* BiSb3Se6 in Cm, 2D slab, 2-layer stack: PBEsol+D3(BJ) (remark: doubtful) electron affinity (EA) 4.86 eV
* MoTaS3Se in P3m1, substitutional scandium impurity at the tantalum site, 1 in every 4 substituted: rSCAN electronic DOS in a window of about ±0.4 eV centered on the Fermi energy 0.215 states/eV per atom
* HfSnO4 (hafnium tin oxide) in Cmmm, biaxial ε∥ = +1.6% on (100) ≡ {110}_tet: GGA-PBE unit cell dimension a 6.809 angstrom, unit-cell edge length b 7.008 angstrom, c-axis length 3.274 angstrom
* Ba2N (barium nitride) in R-3m: r²SCAN (remark: doubtful: it includes the strain energy of another functional's geometry) formation enthalpy -0.62 eV per atom
* CuInSe2 (copper indium selenide) in R3m: PET-OMat-S (machine-learned potential) volume 25.3 Å³/atom; vs experimental value: CuInSe2 (I-42d): volume = 24.30 Å³/atom (293 K, diffraction)
* Ni2ZnGe in Fm-3m, neutral Ni vacancy, 32-atom cell, from the pure elements: DFT-LDA (remark: doubtful: it includes the strain energy of another functional's geometry) E_f 0.49 eV
* Sn2Si2Ge3C in Cm, (010) surface, 3.9 Å film: GGA-PBE (remark: doubtful) electronic DOS in a window of about ±0.2 eV centered on the Fermi energy 0.455 states/eV per atom
* ordered CdSe0.5Te0.5 in P3m1, substitutional chlorine impurity at the selenium site, 1 in every 9 substituted: PET-OMAD-S+D3(BJ) (machine-learned potential) substitution energy E_sub -0.10 eV
* ordered In0.25Al0.75P in Cm: GLLB-SC electron effective mass 0.41 m0
* diamond cubic Si in Fd-3m, (110) surface, 3.8 Å film, hydrogen-capped: HSE06@PBE theoretical band-gap energy 2.87 eV; vs experimental value: bulk Si (diamond cubic, Fd-3m): band gap = 1.12 eV (300 K, absorptance spectroscopy with Tauc analysis)
* ThPd2Si2 (thorium palladium silicide), (100)-oriented film, around 10 angstroms thick, outermost palladium swapped out for nickel: GGA-PBEsol electronic DOS in a window of about ±0.2 eV centered on the Fermi energy 0.722 states/eV per atom
* Sn2Ge3Se2Te3 in Cm, (0 1 0) surface, 4.2 Å thick film: GGA-PBEsol electron affinity (EA) 3.94 eV
* Pb2SnSiGe4 in I-4: r²SCAN formation enthalpy 0.15 eV per atom
* RhCo intermetallic in R-3m: GGA-PBE volume 12.9 Å³/atom
* Sb2Te3, 2D slab, biaxially strained in-plane by -0.5%: r²SCAN VBM depth below vacuum 4.91 eV
* Fe3Sn intermetallic in Fm-3m: SevenNet-0 (machine-learned potential) volume 13.7 Å³/atom; vs experimental value: Fe3Sn (P63/mmc): volume = 13.98 Å³/atom (diffraction)
* ScInGaN3 in P3m1, neutral Ga interstitial, 24-atom cell, from the pure elements: GGA-PBE E_f 5.03 eV
* face-centered cubic Pd, (1 1 0) surface, 6.9 Å thick film: SevenNet-l3i5 (machine-learned potential) γ_surf 1.30 J/m^2; vs experimental value: Pd (fcc, Fm-3m): mean surface energy = 2.1 J/m²
* ordered TiSi0.5Ge0.5 in Cmmm: TPSS electronic DOS in a window of about ±0.4 eV centered on the Fermi energy 0.605 states/eV per atom
* CoPt intermetallic, (001)-oriented film, t_film ≈ 9 Å, surface ∥ parent {311}_cubic, outermost Pt → Ir: r²SCAN workfunction 5.10 eV
* Sn2CGe in Cm, Al substituting for Sn (next to 1 C), 1 in 18: RPBE electronic DOS in a window of about ±0.4 eV centered on the Fermi energy 0.117 states/eV per atom
* chalcopyrite GaCuSe2 in I-42d, (1 1 0) surface, 17.7 Å thick film: GGA-PBEsol γ_surf 0.43 J/m^2
* MoSi2-type CuHf2, (0 0 1) surface, 22.3 Å thick film: GGA-PBEsol (remark: doubtful: it includes the strain energy of another functional's geometry) γ_surf 2.76 J/m^2
* TiAs (titanium arsenide) in P63/mmc: GGA-PBE electronic DOS in a window of about ±0.4 eV centered on the Fermi energy 0.500 states/eV per atom